Simulation summary

formula; symmetry; functional; bulk modulus B0 [GPa]; lab value
Zn2CdMgS4; I-4; DFT (r2SCAN); 69; -
G-La2Si2O7; P21/c; DFT (r2SCAN); 88; -
GaHf4Ge; P4/mcc; DFT (r2SCAN); 134; -
Fe2Ba3Ge4O14; C2; r²SCAN+U; 91; -
ZnBi2Cs2S5; Pnma; r²SCAN+rVV10; 35; -
Cs3BAsP; Cc; DFT (r2SCAN); 15; -
Ga2Ag7Mg3; I4/mmm; DFT (r2SCAN); 83; -
Fe8CoZn3O16; P-4m2; r²SCAN+U; 184; -
MgB2C2; Pnnm; DFT (r2SCAN); 147; -
HgCuAgGeTe4; I-4; r²SCAN+rVV10; 51; -
L21 AlNi2Sc; -; DFT (r2SCAN); 145; -
AlZnSbTe; Pca2_1; DFT-PBEsol; 51; -
LiHgVO4; P-421m; r²SCAN+rVV10; 67; -
A-site-ordered perovskite Fe4Cu3NdO12; -; r²SCAN+U+rVV10; 213; -
SnZnSb2; I-42d; DFT (r2SCAN); 48; bulk modulus 52.6 GPa (polycrystal, from pulse-echo speeds of sound extrapolated to zero porosity)
FeMn; Pm-3m; DFT (r2SCAN); 118; -
orthorhombic HfCaO3; Pnma; r²SCAN+rVV10; 174; -
Ta3S4; P6_3/m; r²SCAN+rVV10; 107; -
MnRb3H5; I4/mcm; DFT (r2SCAN); 15; -
V2MnAg2SrO8; C2/c; r²SCAN+U; 58; -
M-type GdTaO4; C2/c; DFT (r2SCAN); 158; -
ordered TiSn0.125Si0.875; P-1; DFT (r2SCAN); 145; -
Zr3LiTe6; P-3m1; r²SCAN+rVV10; 33; -
Sr2NbO4; I4/mmm; DFT-PBEsol; 140; -